At the HSE06 hybrid DFT level, Ga₂TeS₂ (space group I4₁md, no. 109) shows a calculated least direct gap of 3.17 eV.
At the r2SCAN meta-GGA level, the (0001) facet of Fe₇C₃ (space group P6₃mc, no. 186) shows a surface energy of 2.2 J/m2.
At the r2SCAN meta-GGA level, Nb₄O₅ (space group P4₂/nmc, no. 137) shows an energy of formation of -2.4 eV/atom.
At the r2SCAN meta-GGA level, CrCoGe (space group P6₃/mmc, no. 194) (remark: metallic, and in good metals electrons carry most of the heat) shows an electronic thermal conductivity by Wiedemann Franz at 300 K (PBEsol) of 15.00 W/(m K), a Debye mean of the sound speeds of 3.10 km/s, a highest sound speed in any direction of 6.26 km/s, a lowest sound speed in any direction of 2.19 km/s, an acoustic impedance of a polycrystal of 45.1 MRayl and a least lattice thermal conductivity at 300 K by Cahill's model of 1.01 W/(m K).
According to r2SCAN meta-GGA, the (001) facet of ScZrBi (space group I4/mmm, no. 139) has a work function of 2.9 eV.
At the the Bethe-Salpeter equation (on r2SCAN's bands) level, Na₂HgS₂ (space group Pbca, no. 61) shows a binding energy of the lowest singlet exciton by the Bethe-Salpeter equation of 0.562 eV, a separation of the lowest singlet from the first that isn't dark of 0.000 meV and a height of the first bright exciton above the lowest singlet of 0.000 meV.
According to r2SCAN meta-GGA, Cu₆Fe₂SnS₈ (space group P-4m2, no. 115) has a shear modulus of 32 GPa and a Young's modulus of 85 GPa.
At the HSE06+D3 level, CdSb4Te7 (space group P-3m1) shows an energy of formation of -0.2 eV/atom.
At the Boltzmann equation in r2SCAN+rVV10 level, AgZnInTe₃ (space group Cm, no. 8) shows a share of the lattice thermal conductivity that is tunnelling between modes at 300 K by the Boltzmann equation in r2SCAN of 2.86 %, a ratio of the best direction's lattice thermal conductivity to the worst's at 300 K by the Boltzmann equation in r2SCAN of 1.25, a lattice thermal conductivity in its worst direction at 300 K by the Boltzmann equation in r2SCAN of 2.16 W/(m K), a mean width of the phonons, as a share of their frequency, at 300 K by the Boltzmann equation in r2SCAN of 2.89 % and a mean lattice thermal conductivity at 300 K by the Boltzmann equation in r2SCAN of 2.40 W/(m K).
At the r2SCAN+U level, BeRh₂O₄ (space group Pnma, no. 62) shows a net moment of 0.0 μB/atom.
According to r2SCAN+U, InMoO4 (space group Cmmm) has a density of 6.31 g/cm³ and an energy above competing phases of 8 meV/atom.
According to r2SCAN meta-GGA, LiHf₃H₈ (space group Pm-3m, no. 221) has a phonon-limited resistivity at 300 K of 22 μΩ cm.
At the r2SCAN+rVV10 level, Ga₂GeTe (space group I-42d, no. 122) shows a density of 5.39 g/cm³, an energy above competing phases of -15 meV/atom and a cohesive energy of 3.38 eV/atom.
According to HSE06 hybrid DFT, Ruddlesden–Popper Ba₃Zr₂O₇ has a calculated least direct gap of 4.86 eV and a calculated band gap with spin-orbit coupling of 4.70 eV.
According to B3LYP, Zn₂HfO₄ (space group C2/m, no. 12) has a static permittivity of 15.
According to r2SCAN+rVV10, Tl₂Ca₃I₈ (space group C2/m, no. 12) has an energy of formation of -1.5 eV/atom.
According to G0W0@r2SCAN, BiTe (space group Fm-3m, no. 225) has a lifetime of electrons at 2 eV by G0W0 of 4.6 fs, an inelastic mean free path of electrons at 2 eV by G0W0 of 6.9 nm, an inelastic mean free path of electrons at 5 eV by G0W0 of 2.7 nm, a lifetime of holes at 2 eV by G0W0 of 14.1 fs and an inelastic mean free path of holes at 2 eV by G0W0 of 11.4 nm.
At the HSE06 hybrid DFT level, BaSiO₃ (space group P-1, no. 2) shows a calculated least direct gap of 5.94 eV.
According to r2SCAN meta-GGA, Lu₂CdO₄ (space group Fd-3m, no. 227) has a density of 8.54 g/cm³, an energy above competing phases of 52 meV/atom and a cohesive energy of 6.08 eV/atom.
At the r2SCAN meta-GGA level, ZnIn₅O₈ (space group F-43m, no. 216) shows a net moment of 0.0 μB/atom.
At the the Boltzmann equation for a metal (on r2SCAN's electron-phonon coupling, with PBEsol's spin-orbit correction) level, Hf2TaGe2 (space group P4/mbm) shows a mean free path of electrons at 300 K in r2SCAN, with any correction for spin-orbit coupling of 10.0 nm, a phonon-limited resistivity at 300 K of 22.03 μΩ cm, a resistivity at 300 K of a square wire 8 nm wide in r2SCAN, with any correction for spin-orbit coupling of 50.3 μΩ cm, a Drude lifetime of the electrons at 300 K in r2SCAN, with any correction for spin-orbit coupling of 18.2 fs, a ratio of the highest to the lowest resistivity by direction in r2SCAN, with any correction for spin-orbit coupling of 1.17 and a phonon-limited resistivity at 300 K along the best direction in r2SCAN, with any correction for spin-orbit coupling of 20.98 μΩ cm.
At the HSE06 hybrid DFT level, NdScO3 (space group Pnma) (remark: 4f levels left out) shows a calculated least direct gap of 6.15 eV. In experiments on NdScO3 (Pnma), the band gap is 5.52 eV (film, ellipsometry).
At the r2SCAN+rVV10 level, ZnHPO₄·H₂O (space group P-1, no. 2) shows a shear modulus of 24 GPa and a Young's modulus of 62 GPa.
According to r2SCAN meta-GGA, W6Mo (space group R-3) has a density of 17.95 g/cm³, an energy above competing phases of 4 meV/atom, a cohesive energy of 7.65 eV/atom and a states at Fermi level of 0.40 per eV per atom.